DFT results

[PET-OMat-S (machine-learned potential)] Ga4BAs3Sb2 (space group R3m): elastic constant C44 = 29.09 GPa, Poisson's ratio (Hill average) = 0.266, Vickers hardness (empirical estimate) = 4.677 GPa, longitudinal speed of sound in a polycrystal = 4.322 km/s, transverse speed of sound in a polycrystal = 2.440 km/s, elastic Debye temperature = 279.4 K
[SOGGA11] ScTi2N (space group Cmmm): density of states within about 0.2 eV of the Fermi level = 0.910 states/eV per atom, mean Fermi velocity = 2.468 10⁵ m/s, Drude plasma energy (mean over directions) = 3.522 eV, resistivity times mean free path, ρλ (mean over directions) = 11.70 10⁻¹⁶ Ω m²
[HSE06+BSE] CsLaMo2O8 (space group P-3m1) (remark: doubtful): binding energy of the lowest direct exciton = 2.534 eV, energy of the lowest bright exciton = 4.219 eV, refractive index at 589 nm with excitons = 1.811
[r²SCAN] CuAlSiSe4 (space group I-4) (remark: doubtful): mean electron mass = 1.08 electron masses
[mBEEF] PtNi2Ga (space group P4/mmm): energy of formation = -0.47 eV per atom
[LDA] ScZrP2 (space group R-3m): volume = 17.6 Å³ per atom
[HSE06] CdAs2 (space group I4122), -4.5% biaxial strain in the (110) plane (remark: without LO-TO splitting): top optical phonon = 276 cm⁻¹
[HSE06] Zn4LaCd (space group P4/mmm): lowest optical phonon at the zone centre (negative if imaginary) = 49.92 cm⁻¹
[PBEsol+SOC] Heusler FeCo2Sn (space group Fm-3m): net moment = 1.40 μB per atom [lab value: FeCo2Sn (Fm-3m): saturation moment per atom = 1.295 μB (film, 5 K, magnetometry)]
[r²SCAN] Sn2Pt2S7Te (space group Cm): lattice constant a = 12.52 Å, lattice constant b = 7.320 Å, lattice constant c = 7.365 Å, density = 5.822 g/cm³, mean distance to the nearest neighbour = 2.448 Å, β of the conventional cell = 124.1 °
[HSE06] V2Rh3 (space group Immm), at 12 GPa: density of states within about 0.2 eV of the Fermi level = 0.636 states/eV per atom
[r²SCAN] Ca3LaFe4C4 (space group I4mm), -1% (100) biaxial strain: volume = 16.0 Å³ per atom
[PET-OMat-S (machine-learned potential)] Ti3ZnC (space group Pm-3m): energy of formation = -0.53 eV per atom
[HSE06+D3(BJ)] Al2NP (space group R3m), -1.2% biaxial strain in the (0001) plane: theoretical smallest direct gap = 0.205 eV, energy relative to the unstrained cell = 3.716 meV/atom, mean in-plane stress, positive in tension = -3.284 GPa
[HSE06] Ag2HgSnSe2S2 (space group C2): energy of formation = -0.33 eV per atom
[PET-OMAD-S (machine-learned potential)] Au2GaAlO4 (space group Pmma): lowest optical phonon at the zone centre (negative if imaginary) = 58.60 cm⁻¹, mean lattice thermal conductivity at 300 K = 21.67 W/(m K), mean lattice thermal conductivity at 300 K with a single isotope of each element = 21.78 W/(m K)
[SevenNet-l3i5+D3(BJ) (machine-learned potential)] VF5 (space group P4/n), at 6 GPa: lowest optical phonon at the zone centre (negative if imaginary) = 124.0 cm⁻¹
[GFN1-xTB (tight binding)] In3Al2P2As3 (space group R3m), -1% (0001) biaxial strain: energy relative to the unstrained cell = 1.639 meV/atom, mean in-plane stress, positive in tension = -1.050 GPa
[GGA-PBEsol] Mg4MnSe2Te3 (space group Imm2), in the Cd4MnSe2Te3 lattice: net moment = 0.50 μB per atom
[GGA-PBEsol] TiCu2Ga (space group P4/mmm): bulk modulus = 141 GPa
[EAM (force field)] Ti4TaCo3 (space group P4/mmm) (remark: without LO-TO splitting): top optical phonon = 265 cm⁻¹
[r²SCAN] Zr4HfRu (space group P4/mmm): energy of formation = -0.20 eV per atom
[optB88-vdW] CsMgBr3 (space group P63/mmc), on the lattice of CsMgCl3: theoretical band gap = 4.47 eV
[r2SCAN+D3(BJ)+SOC] Ta3Zr5 (space group P4/mmm): volume = 20.6 Å³ per atom